First-principles data

SiPd₂ (I4/mmm) was studied in PET-OMat-S (machine-learned potential), where its volume equals 14.4 Å³/atom. Experiment gives SiPd2 (P-62m) a volume of 13.94 Å³/atom (diffraction). Within LDA, ZnCdMg₂O₄ (Cmmm) is found to have a volume of 10.2 Å³/atom.